Calculated properties

compound & space group & system & method & V/N [Å³/atom] & measured \\
\hline
TiNbGe₂ & Cmmm, orthorhombic & biaxially strained by -0.5% in the (001) plane & DFT (r2SCAN) & 16.3 & - \\
NiCuAl & P3m1, trigonal & - & DFT (PBEsol) & 12.1 & - \\
YSc2In2N5 & R-3m & - & DFT (PBE) & 12.9 & - \\
CaCu5-type LaNi₅ & - & biaxially strained by +1.6% in the (0001) plane & DFT (PBEsol) & 14.0 & unstrained LaNi5 (P6/mmm): volume = 14.46 Å³/atom (diffraction) \\
zinc-blende AlP & F-43m, cubic & biaxially strained by +1% in the (001) plane & DFT (r2SCAN) & 20.7 & - \\
In3GaN4 & P3m1 & -2% biaxial strain in the (0001) plane & DFT (PBE) & 14.6 & - \\
Ag₂CuAl & Cm, monoclinic & Cm ordered phase, 100% dissimilar pairs & DFT (PBEsol) & 14.8 & - \\
Mn3Co3Ge2 & Amm2 & - & DFT (PBE) & 11.8 & - \\